First-principles data

Compound, Symmetry, System, measured, Method, Remark, Result
Be₂N₂Zn, "I4/mmm, no. 139", -, -, r²SCAN+rVV10, -, theoretical band-gap energy 2.16 eV
BaNNbO₂, "P4mm, no. 99", -, -, hybrid DFT (HSE06), -, theoretical lowest direct bandgap 2.80 eV
Li5GaPb, R3m, -, -, DFT (r2SCAN), -, net magnetization 0.00 Bohr magnetons per atom
Cs₄O₄Rh, "I4/m, no. 87", -, -, DFT (r2SCAN), -, net magnetization 0.00 Bohr magnetons per atom
Li2SnSe3, P-31m, -, "Li2SnSe3 (Cc): volume = 25.08 Å³/atom (173 K, diffraction)", r²SCAN+rVV10, -, volume 20.7 A^3/atom
CsFeO₄Si, "P6₃, no. 173", -, -, r²SCAN+U, -, theoretical band-gap energy 3.39 eV
InNi₃, "P6₃/mmc, no. 194", -, -, DFT (r2SCAN), -, volume 12.7 A^3/atom
Mg₂N₂Zn, "Cc, no. 9", -, -, hybrid DFT (HSE06), -, theoretical lowest direct bandgap 2.05 eV; theoretical density 4.05 g/cm3
HMgNa₃O₈P₂, "P1̄, no. 2", -, -, DFT (r2SCAN), -, net magnetization 0.00 Bohr magnetons per atom
AsMn₂Ni, "Cmcm, no. 63", -, -, DFT (r2SCAN), -, formation enthalpy -0.34 eV atom⁻¹
AlGd₂Ni₂, "Immm, no. 71", -, -, DFT (r2SCAN), -, theoretical density 8.00 g/cm3; energy relative to competing phases -12 meV/atom; crystal binding energy relative to isolated atoms 4.65 eV atom⁻¹; density of states at the Fermi level 0.77 per eV per atom
LaFeTh2N5, I4/mcm, -, -, DFT (r2SCAN), the magnetic order is undecided, largest atomic magnetic moment 2.56 μB; Js 0.00 T; abs((N_↑ − N_↓)/(N_↑ + N_↓)) at EF 0.0 %
Y4Fe4Co12B3C, P-6m2, -, -, DFT (r2SCAN), the magnetic order is undecided, net magnetization 0.00 Bohr magnetons per atom
CLa₂N₂O₄Si, "P2₁/c, no. 14", -, -, DFT (r2SCAN), -, theoretical density 5.06 g/cm3; energy relative to competing phases -26 meV/atom; crystal binding energy relative to isolated atoms 6.72 eV atom⁻¹
CoFeGeTi, "F4̄3m, no. 216", "double counting: fixed, kelvin: 600", -, PBEsol+DMFT at 600 K with a fixed double counting, -, relative DMFT spectral weight of the magnetic ions at the poorer gap edge (taken as 0 for no gap or a gap set by a wide band) 0.0 %
Al₂LaNi₂, "P3̄m1, no. 164", -, -, DFT (r2SCAN), -, net magnetization 0.00 Bohr magnetons per atom